{"formula": "TiRhZn", "sg": "P4mm", "xc": "r²SCAN+rVV10", "atomic volume [Å3/atom]": 14.3}
{"formula": "Ti3Mg2", "sg": "R-3m", "xc": "PET-OMat-S (machine-learned potential)", "atomic volume [Å3/atom]": 19.0}
{"formula": "CdHg2Te3", "sg": "P3m1", "xc": "r²SCAN", "atomic volume [Å3/atom]": 35.4}
{"formula": "tetragonal Ca4Mg4SnGe3", "sg": "I4mm", "xc": "MACE-MPA-0 (machine-learned potential)", "atomic volume [Å3/atom]": 24.7}
{"formula": "orthorhombic NbW2RuC4", "sg": "Cmm2", "xc": "r²SCAN", "atomic volume [Å3/atom]": 10.5}
{"formula": "trigonal NaLiMgS2", "sg": "P3m1", "xc": "vdW-DF2", "atomic volume [Å3/atom]": 20.8}
{"formula": "orthorhombic RuP (ruthenium monophosphide)", "sg": "Cmcm", "xc": "rev-vdW-DF2", "atomic volume [Å3/atom]": 15.2}
{"formula": "rhombohedral Pb3CdSnS5", "sg": "R3m", "case": "-0.5% uniaxial strain parallel to [0001]", "xc": "HSE06", "atomic volume [Å3/atom]": 24.8}
{"formula": "cubic PdGe (palladium monogermanide)", "sg": "P213", "xc": "HSE06", "atomic volume [Å3/atom]": 15.6, "measured": "PdGe (Pnma): volume = 15.75 Å³/atom (diffraction)"}
{"formula": "cubic HfRuRhGa", "sg": "F-43m", "case": "+3% isotropic strain within the (001) plane", "xc": "PET-OMat-S (machine-learned potential)", "atomic volume [Å3/atom]": 16.0}
{"formula": "tetragonal ordered CdSe0.125Te0.875", "sg": "P-4m2", "xc": "BLYP+D3(BJ)", "atomic volume [Å3/atom]": 33.3}
{"formula": "cubic ordered MgTe0.25Se0.75", "sg": "Pm-3m", "case": "-2% isotropic strain within the (111) plane", "xc": "HISS", "atomic volume [Å3/atom]": 21.2}
{"formula": "TaZrC", "sg": "P31m", "xc": "HSE06", "atomic volume [Å3/atom]": 15.1}
{"formula": "Cs2Li3I5", "sg": "C2/m", "xc": "PBEsol", "atomic volume [Å3/atom]": 37.3}
{"formula": "rhombohedral SnHg4Se2Te3", "sg": "R3m", "xc": "PBEsol", "atomic volume [Å3/atom]": 25.9}
{"formula": "tetragonal WO3", "sg": "P4/ncc", "case": "-3% uniaxial strain along [110]", "xc": "PET-OMAD-S (machine-learned potential)", "atomic volume [Å3/atom]": 13.2, "measured": "unstrained WO3 (P4/ncc): volume = 13.74 Å³/atom (diffraction)"}
{"formula": "Ti2Pt2Ni2InAl", "sg": "P-4m2", "case": "-1% uniaxial strain along [001]", "xc": "r²SCAN", "atomic volume [Å3/atom]": 14.6}
{"formula": "hexagonal Ni3GaSi2", "sg": "P6/mmm", "xc": "PBEsol", "atomic volume [Å3/atom]": 12.9}
{"formula": "hexagonal Hf2SiO", "sg": "P63/mmc", "case": "+0.5% isotropic strain within the (0001) plane", "xc": "PBEsol", "atomic volume [Å3/atom]": 14.3}
{"formula": "tetragonal Sr4AsBiO", "sg": "I4mm", "xc": "PBEsol", "atomic volume [Å3/atom]": 29.0}
{"formula": "TiRhCuGa", "sg": "F-43m", "case": "+2.4% biaxial strain in the (111) plane", "xc": "PET-OMat-S (machine-learned potential)", "atomic volume [Å3/atom]": 14.6}
{"formula": "orthorhombic In4GaAsSb4", "sg": "Imm2", "case": "under 6 GPa", "xc": "r²SCAN", "atomic volume [Å3/atom]": 29.4}
{"formula": "Hg3ZnSTe3", "sg": "R3m", "xc": "r²SCAN", "atomic volume [Å3/atom]": 31.1}
{"formula": "HfSn3SSe7", "sg": "P3m1", "case": "+1.2% biaxial strain in the (0001) plane", "xc": "r²SCAN+D3(BJ)", "atomic volume [Å3/atom]": 26.0}
{"formula": "AuCuCl6", "sg": "R-3", "xc": "PET-MAD-S 1.6 (machine-learned potential)", "atomic volume [Å3/atom]": 22.1}
{"formula": "hexagonal RbAu5", "sg": "P6/mmm", "xc": "PBEsol", "atomic volume [Å3/atom]": 21.3, "measured": "volume = 21.30 Å³/atom (diffraction)"}
{"formula": "trigonal MgCdSTe", "sg": "P3m1", "case": "+1% uniaxial strain parallel to [0001]", "xc": "PBEsol+D3(BJ)", "atomic volume [Å3/atom]": 27.7}
{"formula": "hexagonal Ni6CoSb", "sg": "P-6m2", "xc": "r²SCAN", "atomic volume [Å3/atom]": 11.6}
{"formula": "ferroelectric LN", "case": "-1% isotropic strain within the (11-20) plane", "xc": "r²SCAN", "atomic volume [Å3/atom]": 10.4, "measured": "unstrained LiNbO3 (R3c): volume = 10.55 Å³/atom (diffraction)"}
{"formula": "orthorhombic ordered CuTe0.5S0.5", "sg": "Cmc21", "xc": "HSE06", "atomic volume [Å3/atom]": 21.2}
{"formula": "trigonal ZrWSSe3", "sg": "P3m1", "xc": "GFN1-xTB (tight binding)", "remark": "doubtful: it relaxed to a cell whose proportions differ from the given one's by over 8%", "atomic volume [Å3/atom]": 20.5}
{"formula": "monoclinic TaSe2H", "sg": "Cm", "xc": "rVV10", "atomic volume [Å3/atom]": 17.5}